Q: What does DFT (PBEsol) give for SrHfNi2Sb2 (R3m)?
A: The V/N is 21.4 Å3/atom.

Q: What does GFN1-xTB (tight binding) give for GeSi3 (P-6m2) (+0.75% biaxial strain in the (11-20) plane)?
A: The V/N is 22.8 Å3/atom.

Task: estimate the DFT (PBE) result for monoclinic ordered Mg₀.₅Zn₀.₅O (Pm) (-1% biaxial strain in the (010) plane).
Answer: V/N 12.2 Å3/atom

Task: estimate the AM05 result for cubic LiTl (Fd-3m).
Answer: V/N 22.1 Å3/atom
When LiTl (Pm-3m) is measured, the volume is 20.32 Å³/atom (diffraction).

Q: What does r2SCAN meta-GGA give for GeC5Si2 (Cm) (-2% uniaxial strain along [100])?
A: The V/N is 9.3 Å3/atom.

Q: What does PET-OMAD-S (machine-learned potential) give for rhombohedral PbHgSeTe (R3m) (at 2 GPa)?
A: The V/N is 26.7 Å3/atom.

Q: What does r2SCAN meta-GGA give for cubic FeZn (Pm-3m) (remark: doubtful)?
A: The V/N is 12.8 Å3/atom.

Task: estimate the DFT-LDA result for Mg3SeTe2 (P3m1) (+1% biaxial strain in the (0001) plane).
Answer: V/N 31.0 Å3/atom

Q: What does DFT (PBE) give for rhombohedral MgAg (R-3m)?
A: The V/N is 19.0 Å3/atom.
Measurements on MgAg (Pm-3m) find a volume of 18.16 Å³/atom (diffraction).

Task: estimate the DFT (PBEsol) result for fcc Ir.
Answer: V/N 14.1 Å3/atom
Measurements on it find a volume of 14.15 Å³/atom (diffraction).

Q: What does PBE+D3(BJ) give for InGaS2 (P-6m2) (-2.4% uniaxial strain along [0001])?
A: The V/N is 23.2 Å3/atom.

Q: What does PET-OMat-S (machine-learned potential) give for monoclinic Co₃Ni₂Si₁₀ (C2/m) (-1% uniaxial strain along [001])?
A: The V/N is 12.9 Å3/atom.

Q: What does PET-OMAD-S (machine-learned potential) give for monoclinic ordered Sn₀.₇₅Si₀.₇₅Ge₀.₅C (Cm) (+2% biaxial strain in the (001) plane)?
A: The V/N is 16.5 Å3/atom.

Q: What does SevenNet-l3i5 (machine-learned potential) give for Ba2ScTaO6 (P4/mmm) (+0.5% uniaxial strain along [100])?
A: The V/N is 14.5 Å3/atom.

Task: estimate the vdW-DF-C09 result for Sn3SSe2 (P-3m1) (at 1.5 GPa).
Answer: V/N 25.7 Å3/atom

Q: What does DFT-LDA give for RuCoAl2 (P21) (-1.5% biaxial strain in the (100) plane)?
A: The V/N is 12.3 Å3/atom.